DFT results

cubic dititanium carbide was studied in PBEsol, where its volume per atom equals 13.0 Å³/atom.
trigonal ordered Mg0.5Zn0.5Te (#156) was studied in PBEsol, where its volume per atom equals 30.6 Å³/atom.
Within MACE-MPA-0 (machine-learned potential), tetragonal Ti4La2LiNaO12 (#139) is found to have a volume per atom of 11.9 Å³/atom.
rhombohedral cesium germanium iodide was studied in LDA, where its volume per atom equals 39.4 Å³/atom. In experiments on it, the volume is 42.79 Å³/atom (293 K, diffraction).
tetragonal PdFeZrSi2 (#119) was studied in PBE, where its volume per atom equals 14.8 Å³/atom.
GaAl2PSbAs (P1) was studied in PBEsol, where its volume per atom equals 23.7 Å³/atom.
Within PET-OMat-S (machine-learned potential), tetragonal W2CaBaO8 (#82) is found to have a volume per atom of 15.7 Å³/atom.
Within PBEsol, In6Ga2Te7S (Amm2) is found to have a volume per atom of 29.3 Å³/atom.
monoclinic Al3GaPAs3 (#8) was studied in PBE, where its volume per atom equals 22.9 Å³/atom.
Within LAK, Be4Se3S (P-43m) is found to have a volume per atom of 16.8 Å³/atom.
Within PBEsol, sulvanite-type copper tantalum selenide (#215) is found to have a volume per atom of 22.1 Å³/atom.
tetragonal ordered Al0.75Ga0.25Se (#121) was studied in PBEsol, where its volume per atom equals 21.9 Å³/atom.
tetragonal PbMgCa2Ge2 (#115) was studied in PBE, where its volume per atom equals 28.5 Å³/atom.
trigonal Al3P2As (#156) was studied in SevenNet-l3i5 (machine-learned potential), where its volume per atom equals 21.6 Å³/atom.
Nb2C (P-3m1) was studied in PBE, where its volume per atom equals 14.2 Å³/atom.
Within PET-OMAD-S (machine-learned potential), monoclinic InHfC2 (#10) is found to have a volume per atom of 12.9 Å³/atom.
MoRu (P-6m2) was studied in PET-OMAD-S (machine-learned potential), where its volume per atom equals 14.3 Å³/atom.
tetragonal potassium tantalate (#99) was studied in SevenNet-l3i5 (machine-learned potential), where its volume per atom equals 13.1 Å³/atom. In experiments on KTaO3 (Pm-3m), the volume is 12.69 Å³/atom (298 K, diffraction).
monoclinic In2Sc2YN5 (#12) was studied in SevenNet-l3i5+D3(BJ) (machine-learned potential), where its volume per atom equals 12.5 Å³/atom.
rhombohedral InY3N4 (#166) was studied in PET-OMAD-S (machine-learned potential), where its volume per atom equals 13.8 Å³/atom.
cubic BiInIr (#216) was studied in LDA, where its volume per atom equals 22.4 Å³/atom.
CoNiGeSi (P21) was studied in SevenNet-l3i5 (machine-learned potential), where its volume per atom equals 11.9 Å³/atom.
Within bond-order (force field), Cd2SeTe (R3m) is found to have a volume per atom of 30.7 Å³/atom.
Within SevenNet-0 (machine-learned potential), Sn5S2Se3 (R-3m) is found to have a volume per atom of 26.7 Å³/atom.